According to DFT-r2SCAN, tetragonal InVTi2 [P4/mmm, tetragonal] has an average volume per atom of 17.4 Å³/atom.
According to DFT-r2SCAN, YInS3 [Pnma] has a formation energy per atom of -1.50 eV atom⁻¹.
According to DFT-r2SCAN, hexagonal Al2Fe3Ge [P6_3/mmc, hexagonal] has a formation energy per atom of -0.14 eV atom⁻¹.
According to DFT-r2SCAN, an orthorhombic HfSi(101) slab [Cmcm, orthorhombic] has an E_surf of 1.62 J/m2.
At the DFT-HSE06 level, orthorhombic AlInN2 [Pna2_1, orthorhombic] shows a κ_ph at 300 K along the most thermally conductive direction, from the BTE at the HSE06 level of 56.27 W/mK.
At the DFT-r2SCAN level, orthorhombic CuCo3Y4 [Pmm2, orthorhombic] shows an average volume per atom of 21.1 Å³/atom.
According to DFT-r2SCAN, hexagonal Rh3HfGe2 [P6_3/mmc, hexagonal] has a calculated density of 11.56 g/cm^3, a signed distance to the hull of all other phases (positive above) of 9 meV/atom, an E_coh of 5.86 eV atom⁻¹ and a DOS at the Fermi level of 0.26 per eV per atom.
At the G0W0 from r2SCAN level, tetragonal Co2KN2 [I4/mcm, tetragonal] (start: r²SCAN) shows a G0W0 quasiparticle lifetime of electrons 2 eV above the Fermi level of 4.3 fs, an electron λ_inel (2 eV, G₀W₀) of 1.2 nm, a G0W0 quasiparticle lifetime of holes 2 eV below the Fermi level of 2.1 fs, an inelastic mean free path (IMFP) of 2 eV holes from G₀W₀ of 0.5 nm and an electron λ_inel (5 eV, G₀W₀) of 1.1 nm.
According to DFT-HSE06, monoclinic Be2Si2AsP3 [C2, monoclinic] has an average volume per atom of 17.1 Å³/atom.
At the Eliashberg theory (on r2SCAN's linear response, with PBEsol's spin-orbit correction) level, A15 AuZr3 shows a Sommerfeld constant from r2SCAN with any spin-orbit coupling correction included of 13.84 mJ/(mol K²), a superconducting transition temperature from anisotropic Eliashberg theory in r2SCAN, including any correction for spin-orbit coupling of 2.8 K, an electron-phonon coupling constant λ of 0.62, a superconducting T_c within the isotropic approximation to Eliashberg theory of 2.7 K, a r2SCAN Fermi-surface spread of the superconducting gap Δ_k, including any spin-orbit correction of 33 % and a clean-limit London penetration depth (r2SCAN, with any spin-orbit correction) of 71 nm. Measurements on it find a superconducting temperature of 0.92 K.
According to r2SCAN+rVV10, orthorhombic PbCa3S4 [Pmmm, orthorhombic] has a magnetization M of 0.00 Bohr magnetons per atom.
According to DFT-PBEsol, tetragonal In4Au3La [P4/mmm, tetragonal] has a G of 23 GPa and an E-modulus of 64 GPa.